How well do first-principles methods describe KCu(CO3)F (Pmc21)?

Volume
- calculated, r²SCAN+U: 12.81 Å³/atom
- calculated, r2SCAN meta-GGA: 12.84 Å³/atom
- lab: 12.87 Å³/atom (diffraction)